According to DD-r²SCANH, C14H8Se2 [P2_1/c] has a calculated smallest direct gap of 4.355 eV.
At the DFT (PBEsol) level, VSrF6 [R-3m] shows a largest on-site spin moment of 0.947 μB.
At the r²SCAN+D3(BJ) level, In2Sb2Se3Te3 [P2/m] shows an average distance from the In site to its 6 nearest neighbors of 2.962 angstrom.
According to DFT (PBEsol), TaIr2 [Fd-3m] has a bulk modulus B0 of 322 GPa.
At the DFT (PBEsol) level, Au3Cr [Pm-3m] (-1% biaxial strain in the (001) plane) shows a V/N of 16.4 Å^3/atom.
According to HISS, krypton [Fm-3m] (at 8 GPa) has a calculated smallest direct gap of 9.900 eV and a median energy of optical excitations of 14.53 eV. As measured, Kr (solid, Fm-3m) at ambient pressure has a band gap of 11.61 eV.
According to HSE06 hybrid DFT, MnLaSbO6 [P312] (+2% biaxial strain in the (0001) plane) has a calculated energy band gap of 3.89 eV.
According to WC, epsilon-SnCu3 [Pmmn] has a calculated energy band gap of 0.00 eV. In experiments on SnCu3 (phase not stated), the band gap is 0 eV (a metal, no gap).
According to r2SCAN meta-GGA, WTiCSi [R3m] (-1.2% biaxial strain in the (0001) plane) has a lattice strain Δd/d0 of the (0001) planes of 1.409 %.
According to r²SCAN+rVV10, Mo2PtSe2Te4 [P-6m2] (+1% biaxial strain in the (0001) plane) has a DOS near EF (about ±0.2 eV) of 0.353 states/eV per atom, an energy relative to the unstrained structure of 1.831 meV atom⁻¹ and an average in-plane normal stress (+ tensile, − compressive) of 1.247 GPa.
At the revM06 level, ScCsS2 [P6_3/mmc] shows a calculated energy band gap of 4.17 eV.
According to TM, CrB3 [R-3m] has a V/N of 7.3 Å^3/atom.
According to r2SCAN meta-GGA, Li4Rb3KTe4 [I4mm] (-0.5% biaxial strain in the (001) plane) (remark: doubtful) has a harmonic mean of the directional hole effective masses of 0.844 m_0.
At the rigid-ion Morse (force field) level, NiZrO3 [R-3] shows a bulk modulus B0 of 162 GPa.
According to DFT-LDA, C16H30Si2 [P-1] (at 2 GPa) (remark: doubtful) has a CBM effective mass of 3.56 m_0.
According to HISS, PtPd2CoS6 [R-3] (on the lattice of CoPd2PtSe6) has a calculated energy band gap of 0.00 eV.
At the HISS+SOC level, Tl2SrSe2O8 [R-3m] shows a calculated smallest direct gap of 5.904 eV, a Voigt–Reuss–Hill shear modulus of 4.23 GPa, a Young's modulus (Voigt–Reuss–Hill average) of 11.98 GPa, an elastic stiffness constant C11 of 38.16 GPa, an elastic stiffness constant C12 of 34.89 GPa and an elastic stiffness constant C13 of 11.68 GPa.
At the HSE06 hybrid DFT level, Al2MgP2 [P6_3/mmc] shows a calculated smallest direct gap of 2.207 eV.
At the PET-MAD-S 1.6 (machine-learned potential) level, ZnCu2Br2I2 [P1] shows a Voigt–Reuss–Hill shear modulus of 12.16 GPa, a Young's modulus (Voigt–Reuss–Hill average) of 31.55 GPa, a Poisson's ratio (Voigt–Reuss–Hill average) of 0.297, a polycrystalline longitudinal sound velocity of 2.875 km/s, an isotropic aggregate VS of 1.544 km/s and a Debye temperature derived from elastic moduli of 168.6 K.
At the PBE+U level, Gd4Ru7Ge6 [Im-3m] shows a net spin moment of 1.63 μ_B/atom.
At the LDA (VWN) level, Mg2LaAu2Ga2 [R-3m] shows a DOS near EF (about ±0.2 eV) of 0.716 states/eV per atom.
At the LDA+U level, SnTi2Ba2O8 [C2/m] shows a V/N of 14.7 Å^3/atom.
According to r2SCAN meta-GGA, ReRbF6 [R-3m] has a calculated energy band gap of 0.00 eV.
At the PET-MAD-S 1.6+D3(BJ) (machine-learned potential) level, C18H10Cl2O2S2 [P-1] (-1.2% uniaxial strain along [100]) shows a V/N of 11.1 Å^3/atom. In the lab, unstrained C18H10Cl2O2S2 (P-1) shows a volume of 11.20 Å³/atom (130 K, diffraction).
According to DD-r²SCANH, C7H7Cl2CuN7 [P-1] (at 3 GPa) has a largest on-site spin moment of 0.720 μB.
According to HSE06 hybrid DFT, NiLa2Sb [Pnma] (-2% uniaxial strain along [001]) has a DOS near EF (about ±0.4 eV) of 0.596 states/eV per atom, an energy relative to the unstrained structure of 1.683 meV atom⁻¹ and a uniaxial tensile stress (negative in compression) of -1.031 GPa.
According to rSCAN, Al3Ga2P5 [Cm] (+1.5% uniaxial strain along [100], other dimensions held) has an energy relative to the unstrained structure of 2.446 meV atom⁻¹ and a uniaxial tensile stress (negative in compression) of 2.640 GPa.
At the r2SCAN meta-GGA level, InZr3N [Pm-3m] (-2% uniaxial strain along [001]) shows a V/N of 18.4 Å^3/atom.
At the r2SCAN meta-GGA level, Cu8CaBaP4 [C2/m] (-0.75% biaxial strain in the (100) plane) shows a unit-cell edge length a of 7.888 angstrom, a cell length b of 7.933 angstrom, a cell parameter along the c axis of 7.490 angstrom, a mass per unit volume of 5.934 g/cm³, an average nearest-neighbour interatomic distance of 2.408 angstrom and a shortest Ba–neighbor distance in the first coordination shell of 3.248 angstrom.
At the DFT (PBEsol) level, Cd3Al3Rh4Ir2 [Pmmm] (on the lattice of Ir2Rh4Al3Ga3) shows a calculated energy band gap of 0.00 eV.
At the vdW-DF-cx level, C14H12N2Se4 [P-1] (at 2 GPa) shows a calculated energy band gap of 0.38 eV.
At the DFT (PBEsol) level, HfMnRhFe [F-43m] (remark: doubtful: the cell is unstable against strain in DFT) shows a polycrystalline longitudinal sound velocity of 5.016 km/s, an isotropic aggregate VS of 2.521 km/s and a Debye temperature derived from elastic moduli of 348.8 K.